Computed values

* Ti3C (Cmcm): HSE06 D(E) averaged from about 0.2 eV below to about 0.2 eV above E_F 0.581 states/eV per atom
* Na4BaAs2 (R-3m): r2SCAN reciprocal of the direction-averaged inverse hole effective mass 0.697 m_e
* SrTa2O6 (strontium metatantalate) (C2/m): HSE06 computed bandgap energy 5.83 eV [lab value: SrTa2O6 (orthorhombic, Pnma): band gap 4.4 eV]
* MgSbO2F (P2_1/m), [001] axis strained uniaxially by +1%: rVV10 computed lowest direct band-gap energy E_dir 3.605 eV
* Na2TlBiBr6 (R3): DD-r2SCANH computed bandgap energy 4.68 eV
* LiYRhSb (F-43m): r2SCAN volume 18.1 A^3/atom
* In2AlNP2 (I-4m2), same cell size and shape as In2AlNAs2: HISS computed lowest direct band-gap energy E_dir 1.029 eV
* ZrGa (P4/mmm): LDA D(E) averaged from about 0.2 eV below to about 0.2 eV above E_F 0.644 states/eV per atom, mean Fermi velocity ⟨v_F⟩ 5.639 10⁵ m/s
* Cd3SSeTe (Imm2): r2SCAN (remark: without LO-TO splitting) highest-frequency Γ mode without LO–TO splitting 243 1/cm
* In3Al3NP5 (P3m1), under 4.5 GPa pressure: N12 lowest zone-center optical phonon frequency (negative if imaginary) 36.02 1/cm
* YScCS (P-3m1): LDA D(E) averaged from about 0.2 eV below to about 0.2 eV above E_F 0.084 states/eV per atom
* BaSi2 (barium disilicide) (P6_3/mmc): PBEsol basal-plane resistivity due to electron-phonon scattering at 300 K 26.60 micro-ohm cm, ρ_c (phonon-limited, 300 K) 32.29 micro-ohm cm, electron-phonon coupling strength λ 0.351, electron mean free path at 300 K 8.631 nm
* S (sulphur) (P3_221), [0001] axis strained uniaxially by +1.5%: PET-OMat-S+D3(BJ) (machine-learned potential) lowest zone-center optical phonon frequency (negative if imaginary) 37.89 1/cm
* wurtzite indium(III) arsenide (P6_3mc): r2SCAN (remark: without LO-TO splitting) highest-frequency Γ mode without LO–TO splitting 212 1/cm [lab value: InAs (P63mc): highest zone-centre phonon 217.2 cm⁻¹ (nanostructure, 78 K, Raman scattering)]
* Pd4Al3 (Immm): r2SCAN D(E) averaged from about 0.2 eV below to about 0.2 eV above E_F 0.339 states/eV per atom
* LiNbO3-type magnesium metatitanate, [0001] axis strained uniaxially by -1.5%: r2SCAN lowest zone-center optical phonon frequency (negative if imaginary) 255.0 1/cm, lattice thermal conductivity at 300 K, averaged over x, y and z 13.70 W/(m K), κ_lat ⊥ c at 300 K 13.78 W/(m K), κ_ph ∥ c at 300 K 13.53 W/(m K), κ_l,avg (300 K, no isotope scattering) 13.87 W/(m K) [lab value: unstrained MgTiO3 (R-3): thermal conductivity 6.7 W/(m K) (ceramic, 298 K, 1.7% porosity)]
* AuSn2Bi (C2/m): HISS volume 26.4 A^3/atom
* BaGa3Cd (I4mm): PBEsol (remark: without LO-TO splitting) highest-frequency Γ mode without LO–TO splitting 176 1/cm
* CrB-type VB (Cmcm): PBEsol volume 8.9 A^3/atom [lab value: volume 9.43 Å³/atom (diffraction)]
* MgSc2GeO6 (P-3m1), -1.6% (0001) biaxial strain: PBEsol volume 11.8 A^3/atom
* Ta2NiAl3 (P63/mmc): EAM (force field) (remark: doubtful: it relaxed to a cell whose proportions differ from the given one's by over 8%) volume 16.0 A^3/atom
* WMoRh2 (P4/mmm): r2SCAN computed bandgap energy 0.00 eV
* CaInLiS3 (C2/m): r2SCAN+rVV10 computed lowest direct band-gap energy E_dir 2.138 eV
* Ba3Hf2O7 (I4/mmm): r2SCAN computed lowest direct band-gap energy E_dir 4.254 eV